First-principles data

wurtzite beryllium oxide, (0001) plane strained biaxially by +1.2%
functional: HSE06
computed E_g (direct): 9.082 eV
lab value: unstrained BeO (wurtzite, P63mc): band gap 10.6 eV